Q: What does GGA-PBEsol give for BiScAl2O6 in No. 121 (at 16 GPa)?
A: The change in volume is -6.542 %.

Task: estimate the GGA-PBEsol result for Hf4ZrTa5Si6 in P3.
Answer: theoretical band gap 0.00 eV

Task: estimate the GGA-PBE result for Li2TiMoO6 in No. 146.
Answer: formation energy -2.39 eV/atom

Q: What does optB88-vdW give for Y4AgHg2In in No. 166 (remark: doubtful: it includes the strain energy of another functional's geometry)?
A: The formation energy is -0.49 eV/atom.

Q: What does PET-OMat-S (machine-learned potential) give for TaSbO5 in No. 26?
A: The bulk modulus is 180 GPa.

Q: What does LDA give for Co2NiSi6 in No. 164?
A: The formation energy is -0.59 eV/atom.

Q: What does AM05 give for MoP in P-6m2 (+1.2% biaxial strain in the (0001) plane)?
A: The density of states within about 0.2 eV of the Fermi level is 0.415 states/eV per atom and the mean Fermi velocity is 5.935 10⁵ m/s.

Task: estimate the vdW-DF-cx result for InGa3Se3S in No. 156 (-1% biaxial strain in the (0001) plane).
Answer: theoretical smallest direct gap 0.768 eV

Task: estimate the GGA-PBEsol result for Hf3ZrO8 in P-4m2 (at 6 GPa).
Answer: mean electron effective mass 0.88 m_e

Q: What does LDA give for rhombohedral perovskite potassium niobate (+2% uniaxial strain along [0001], other dimensions held)?
A: The theoretical smallest direct gap is 3.397 eV.

Q: What does GGA-PBEsol give for Sr2NbTiO6 in No. 123?
A: The formation energy is -3.14 eV/atom.

Task: estimate the PBE+U result for Rb2Mn2FeO4 in No. 15.
Answer: largest spin moment on one atom 4.510 μB

Task: estimate the MACE-MPA-0 (machine-learned potential) result for PbSiCSn in Pmn21 (remark: without LO-TO splitting).
Answer: highest zone-center phonon frequency 650 cm-1

Q: What does PET-OMat-S (machine-learned potential) give for Ge3Sn3N8 in No. 6?
A: The lowest optical phonon at the zone centre (negative if imaginary) is -107.6 cm⁻¹.

Q: What does GGA-PBEsol give for Fe11Ni in No. 187 (on the lattice of Ru11Ni)?
A: The net magnetic moment is 2.55 μB/atom.

Q: What does LDA give for Cr3CuZn4 in No. 229?
A: The net magnetic moment is 0.00 μB/atom.

Q: What does GGA-PBEsol give for V2Te3 in No. 163?
A: The volume is 23.0 Å³/atom.

Task: estimate the revPBE result for LiGaSe2 (lithium gallium selenide) in No. 40 (remark: doubtful: it includes the strain energy of another functional's geometry).
Answer: energy relative to the I-42d order 53.84 meV/atom

Task: estimate the GGA-PBE result for open-framework Si (Si24) in Cmcm (-3% biaxial strain in the (100) plane).
Answer: energy relative to the unstrained cell 24.45 meV/atom and mean in-plane stress, positive in tension -6.084 GPa

Task: estimate the SevenNet-0 (machine-learned potential) result for ZrMo2O8 (zirconium molybdate) in No. 15 (-2% uniaxial strain along [100]).
Answer: volume 13.8 Å³/atom
Measurements on unstrained ZrMo2O8 (C2/c) find a volume of 13.00 Å³/atom (diffraction).

Task: estimate the PET-OMAD-S (machine-learned potential) result for AgCuS (silver copper sulfide) in No. 63 (+1.2% uniaxial strain along [100]).
Answer: volume 17.6 Å³/atom
When unstrained AgCuS (Cmcm) is measured, the volume is 18.00 Å³/atom (diffraction).

Task: estimate the PET-MAD-S 1.6 (machine-learned potential) result for a 2D form of SbVC2 (+2.4% biaxial strain in its plane) (remark: without LO-TO splitting).
Answer: highest zone-center phonon frequency 738 cm-1

Task: estimate the SevenNet-l3i5 (machine-learned potential) result for LiNbO2 in P-6m2.
Answer: volume 10.3 Å³/atom
In experiments on LiNbO2 (P63/mmc), the volume is 9.66 Å³/atom (diffraction).

Q: What does GGA-PBE give for ZnB2ZrO6 in No. 148?
A: The volume is 10.3 Å³/atom.